Bi2NiRuTi2 (space group I-42d, no. 122) by r2SCAN+SOC => V/N 19 Å³ per atom
CsCl-type CaO, under 6 GPa pressure by AM05 => V/N 12 Å³ per atom; vs experimental value: CaO (Fm-3m) at ambient pressure: volume = 13.94 Å³/atom (298 K, diffraction)